Calculated properties

Calculations on trigonal HfTi2C2 [P3m1, No. 156] with DFT-PBEsol yield a lattice parameter a of 3.130 Å, a c-axis length of 15.42 Å, a crystal density of 7.573 g/cc and an average nearest-neighbour interatomic distance of 2.131 Å.
With MACE-MPA-0 (machine-learned potential), we obtain for tetragonal MnNi6Cu [P4/mmm, No. 123] a lowest zone-center optical phonon frequency (negative if imaginary) of 140.7 cm⁻¹.
Calculations on rhombohedral CaLa2ZrO6 [R-3, No. 148] with DD-r²SCANH yield an E_onset (α = 10 μm⁻¹) of 7.058 eV, a reflectance (589 nm) of 10.36 %, a n at 589 nm of 1.949, a 589 nm extinction coefficient of 0.000, a n at 193 nm of 2.398 and a 193 nm extinction coefficient of 0.000.
With rVV10, we obtain for monoclinic C2H4N4 [Cc, No. 9] (remark: doubtful) a direction-averaged hole mass mh (harmonic mean) of 5.241 m_0.
Calculations on hexagonal Mn2Sn [P-62m, No. 189] (spins ferromagnetic) with DFT-PBEsol yield a magnetic moment of 2.1 μ_B/atom. In experiments on Mn2Sn (P63/mmc), the saturation moment per atom is 0.9 μB.
With DFT (LDA), we obtain for GaB2As2Sb [Imm2] a DOS within ~0.2 eV of EF of 0.101 states/eV per atom.
With DFT-PBEsol, we obtain for CdHg2ZnTe4 [I-4] (-0.8% biaxial strain in the (001) plane) an average volume per atom of 32 Å3/atom.
Calculations on monoclinic Cs2PdHg2Cl8 [C2/m, No. 12] with rVV10 yield a ΘD (elastic) of 139.3 K.
Calculations on tetragonal HfGe2 [I4/mmm, No. 139] with hybrid DFT (HSE06) (remark: doubtful: it includes the strain energy of another functional's geometry) yield a structural energy difference relative to the Cmcm form of 266.8 meV/atom.
Calculations on trigonal Ba2PbS3 [P-3m1, No. 164] (P3m1 order with 17% unlike pairs) with DFT (r2SCAN) yield a formation energy from the elements of -1.8 eV per atom.
With hybrid DFT (HSE06), we obtain for hexagonal Ta4SnC2As [P-6m2, No. 187] (+2.4% biaxial strain in the (0001) plane) a theoretical energy band gap of 0.0 eV.
With r²SCAN+D3(BJ), we obtain for orthorhombic GaAlNP [Pmn21, No. 31] a formation energy from the elements of -0.6 eV per atom.
With PET-OMAD-S (machine-learned potential), we obtain for hexagonal BaSrZn2Si2 [P-6m2, No. 187] a B0 of 49 GPa.
With DFT (r2SCAN), we obtain for KPbTa2O6 [Fm-3m] (-2% uniaxial strain along [110]) a DOS within ~0.2 eV of EF of 0.234 states/eV per atom, an E(ε) − E(0) of 3.836 meV/atom and a uniaxial stress (tension positive) of -4.492 GPa.
Calculations on tetragonal NiFe [P42/mmc, No. 131] (started as P42/mmc) with r²SCAN+rVV10 yield a DOS within ~0.2 eV of EF of 0.558 states/eV per atom, a spin polarization P close to the Fermi level of -47.53 % and a highest spin moment of any atom of 3.018 μ_B. Experimentally, Fe0.5Ni0.5 (alloy, Fm-3m) has an ordered moment of 2.54 μB (single crystal, for Fe, 300 K, disordered, neutron scattering).
Calculations on rhombohedral InGa6Sb5As2 [R3m, No. 160] with DFT-PBEsol yield a DOS within ~0.4 eV of EF of 0.052 states/eV per atom.
Calculations on tetragonal SmMnSi [P4/nmm, No. 129] with MS-B86bl (remark: doubtful) yield a theoretical energy band gap of 0.0 eV.
With DFT (LDA), we obtain for hexagonal MoReS4 [P-6m2, No. 187] a formation energy from the elements of -0.8 eV per atom.
Calculations on orthorhombic Pd6AlPb [Amm2, No. 38] with DFT (r2SCAN) yield an average volume per atom of 16 Å3/atom.
With rMGGAC, we obtain for rhombohedral CuS [R3m, No. 160] a DOS within ~0.2 eV of EF of 0.826 states/eV per atom.
With AM05, we obtain for B11 TiAu (-1.5% biaxial strain in the (110) plane) an average volume per atom of 16 Å3/atom. When unstrained TiAu (Pm-3m) is measured, the volume is 17.23 Å³/atom (diffraction).
Calculations on tetragonal Sc5AuAg4 [P4/mmm, No. 123] with SCAN (remark: doubtful: it includes the strain energy of another functional's geometry) yield a formation energy from the elements of -0.5 eV per atom.
With PET-MAD-S 1.6 (machine-learned potential), we obtain for cubic Cd6TiO8 [Fm-3m, No. 225] an average volume per atom of 13 Å3/atom.
Calculations on rhombohedral Mg2ZrPbO6 [R3, No. 146] (+1% biaxial strain in the (0001) plane) with DFT (r2SCAN) yield a theoretical energy band gap of 2.7 eV.